Within HSE06, monoclinic RaSiI6 (C2/c) is found to have a calculated lowest direct bandgap of 1.60 eV.
Within r2SCAN, FeAs2 (Pnnm) is found to have a modulus of rigidity (G) of 127 GPa and a modulus of elasticity in tension of 297 GPa.
Within r²SCAN+rVV10, orthorhombic YSI (Pmmn) is found to have a heat of formation of -2.1 eV/atom.
La2TmMg (P4/mmm) was studied in PBE, where its bulk modulus K equals 34 GPa.
Within r2SCAN, tetragonal KEuMn2O6 (P4/mmm) (remark: the magnetic order is undecided) is found to have a maximum local magnetic moment of 6.07 μB, a magnetization of 0.65 T and an absolute value of the spin polarization at EF of 98 %.
Within r2SCAN, rhombohedral K2ReH9 (potassium nonahydridorhenate(VII)) (R32) is found to have a V/N of 14 Å³ per atom. When K2ReH9 (P-62m) is measured, the volume is 12.30 Å³/atom (diffraction).
Within r2SCAN, tetragonal ZrFe4Ga4Al4 (I4/mmm) is found to have a density of 6.33 g/cc, an energy above the lowest-energy combination of other phases of 2 meV atom⁻¹, a cohesive energy of 4.16 eV/atom and a density of states at the Fermi level of 0.44 per eV per atom.
KPtTaTe3 (C2/m) (no spin) was studied in r2SCAN, where its density equals 7.53 g/cc and its cohesive energy equals 4.19 eV/atom.
Within PBE, orthorhombic NbWB2 (Amm2) is found to have a heat of formation of -0.6 eV/atom.
orthorhombic Li4SiO4 (tetralithium orthosilicate) (Cmcm) was studied in r2SCAN, where its V/N equals 9 Å³ per atom.
Within r2SCAN, NiF3 (P312) is found to have a heat of formation of -1.9 eV/atom.
tetragonal TlPaF6 (P4_2/m) was studied in r2SCAN, where its heat of formation equals -3.6 eV/atom.
Within PBE, orthorhombic Rb2KNaO2 (Ibam) is found to have a total magnetic moment per atom of 0.0 μ_B/atom.
Within the RPA on formation and cohesion (on PBEsol's orbitals), orthorhombic MgPtSi (Pnma) is found to have an ACFDT-RPA formation energy of -0.71 eV/atom.
cubic Cs2HgMnCl6 (Fm-3m) was studied in r²SCAN+rVV10, where its maximum local magnetic moment equals 4.34 μB, its magnetization equals 0.00 T and its FM stabilisation energy against the most favourable competing order equals -39 meV per magnetic atom.
Within r2SCAN, triclinic Ca2Fe2VO8 (P1) is found to have a maximum local magnetic moment of 3.69 μB, a magnetization of 0.00 T and a FM stabilisation energy against the most favourable competing order of -50 meV per magnetic atom.
Zn3MnTe4 (R3m) was studied in r2SCAN, where its total magnetic moment per atom equals 0.0 μ_B/atom.
orthorhombic Ti2MoSi6 (C222) (compare: mixture) was studied in RPBE against the same mixture, where its RPBE energy relative to the mixture of competing phases equals -1 meV atom⁻¹.
Within PBEsol, monoclinic BaCaCl4 (C2/c) (compare: mixture) is found to have a GGA-PBEsol atomic volume of 29.30 Å³ per atom and a PBEsol formation energy of -2.549 eV/atom.
monoclinic YO(OH) (yttrium oxide hydroxide) (P2_1/m) was studied in PBE, where its total magnetic moment per atom equals 0.0 μ_B/atom.
Within HSE06, monoclinic Na4Si5N8 (C2) is found to have a heat of formation of -0.9 eV/atom.
rhombohedral NbPSe3 (R-3) was studied in r2SCAN, where its density equals 5.14 g/cc, its energy above the lowest-energy combination of other phases equals 262 meV atom⁻¹ and its cohesive energy equals 3.86 eV/atom.
Within r²SCAN+rVV10, monoclinic CsKPt3Se4 (C2/c) is found to have a density of 7.36 g/cc, an energy above the lowest-energy combination of other phases of 23 meV atom⁻¹ and a cohesive energy of 4.21 eV/atom.
trigonal Sr2CaF6 (P-3m1) was studied in r2SCAN, where its r2SCAN high-frequency relative permittivity equals 2.17.